DFT results

formula, space group, system, experimental value, functional, remark, result
Ba2Ti3Nb5O12, P4mm, -, -, r2SCAN meta-GGA, -, mean atomic volume 12.7 Å³ per atom
orthorhombic CdP2, -, -, "CdP2 (P43212): band gap 2.02 eV (single crystal, 293 K)", evGW0 from r2SCAN, -, minimum direct band gap (evGW0) 2.60 eV
Ce3MnC3 (cerium manganese carbide), Cmcm, (112) surface, -, r2SCAN meta-GGA, -, surface formation energy 1.24 J/m2
ZnNiO2 (zinc nickel oxide), P4/mmm, temperature: 300, -, Boltzmann equation in r2SCAN+U, -, "mean relative phonon linewidth at room temperature (BTE, r2SCAN+U) 3.20 %; relative contribution of phonon coherences to the lattice thermal conductivity at room temperature (BTE, r2SCAN+U) 2.00 %"
PdTc2O8 (palladium technetium oxide), P-4, -, -, vdW-DF3-opt2, -, total magnetic moment per atom 0.00 μB/atom
TcRu5B12 (technetium ruthenium boride), P-62m, spin-orbit: if heavy, -, r2SCAN meta-GGA, -, "α²F-weighted log-average phonon energy from r2SCAN, including any correction for SOC 30.7 meV; electron–phonon coupling constant times mean square phonon energy (r2SCAN, including any spin–orbit correction) 485 meV²"
Li2Pd2H3, Cmmm, -, -, r2SCAN meta-GGA, -, mean atomic volume 8.7 Å³ per atom
CsAlS2 (cesium aluminum sulfide), C2/c, -, -, r2SCAN meta-GGA, -, modulus of rigidity (G) 9 GPa; Young's modulus E 22 GPa
tetragonal CsN3, -, "temperature: 600, bands: hse06, carriers: holes, doping: 19", -, strained cells' stresses (r2SCAN), -, longitudinal elastic modulus (AMSET input) 26 GPa
La5CuBi3 intermetallic, P6_3/mcm, (11-20) surface, -, DFT (PBEsol), -, surface formation energy 0.89 J/m2
Tm2GaAs2 (thulium gallium arsenide), P4/nmm, no spin, -, r2SCAN meta-GGA, -, ΔEf -1.34 eV atom⁻¹
ordered Mg0.125Hg0.5Cd0.375, I4/mmm, -, -, r2SCAN meta-GGA, -, root-mean-square Fermi speed ⟨v_F²⟩^(1/2) 13.03 10⁵ m/s
LiLu2Mg2AsS4, C2/m, -, -, r2SCAN meta-GGA, -, mean atomic volume 19.7 Å³ per atom
Ca2GeTeO7, Imma, "start: r²SCAN, carriers: holes", -, "G₀W₀@r2SCAN, with spin-orbit coupling where it matters, averaged at 300 K, over all directions", -, average effective mass of holes in one-shot GW 1.74 m_e
Sc3HgO (scandium mercury oxide), Pm-3m, -, -, r2SCAN meta-GGA, -, total magnetic moment per atom 0.00 μB/atom
ZnCo2Se4, P3m1, -, -, Boltzmann equation in r2SCAN+rVV10, -, "proportion of κL due to wave-like phonon tunnelling at room temperature (Boltzmann equation, r2SCAN) 2.00 %; average phonon linewidth-to-frequency ratio at room temperature from the Boltzmann transport equation with r2SCAN 1.70 %"
ordered Na0.5Li0.5VMoO6, R3, -, -, r2SCAN+rVV10, -, mean atomic volume 11.4 Å³ per atom
HfTiN2 (hafnium titanium nitride), R-3m, spin-orbit: if heavy, -, "Eliashberg theory (on r2SCAN's linear response, with PBEsol's spin-orbit correction)", -, "Tc from the isotropic Eliashberg equations using r2SCAN with any SOC correction applied 10.6 K; r2SCAN superconducting critical temperature from the anisotropic Eliashberg equations with any spin–orbit coupling (SOC) correction applied 11.5 K; electron-phonon mass enhancement parameter λ 0.80; Allen–Dynes logarithmic average frequency 26.8 meV; γ (r2SCAN, with SOC correction if any) 6.58 mJ/(mol K²); clean-limit London penetration depth (r2SCAN, with any spin-orbit correction) 38 nm"
Y3Zr9Pt9Au3Sb14As2, R3, -, -, "r2SCAN with independent particles and HSE06's gap, at long wavelengths", -, long-wavelength birefringence in the independent-particle approximation 0.023; zero-frequency IPA refractive index n(0) 4.88
(101) MgSb2Se4 surface, Pnma, -, -, r2SCAN meta-GGA, -, surface formation energy 0.21 J/m2
WMoO4, Cmmm, temperature: 300, -, Boltzmann equation in r2SCAN+U, without scattering by spins, "r2SCAN+U direction-averaged lattice thermal conductivity κL at room temperature 40.1 W/mK; κ_lat along the lowest-conductivity axis (T = 300 K, BTE, r²SCAN+U) 25.46 W/mK; r2SCAN+U Boltzmann-transport phonon thermal conductivity anisotropy factor (highest/lowest direction) at room temperature 2.64"
BaGe2Te5, I-42d, -, -, G0W0 with spin-orbit coupling, -, computed VBM–CBM gap 1.42 eV
Ba2Hg(BO3)2, Pbca, -, -, r2SCAN0, -, high-frequency dielectric constant 2.74; lowest optical phonon frequency at Γ 24 cm-1; ω_max(Γ) with LO–TO splitting 1438 cm-1
B19 MoRh, Pmma, -, -, linear response in PBEsol, -, electron-phonon mass enhancement parameter λ 0.50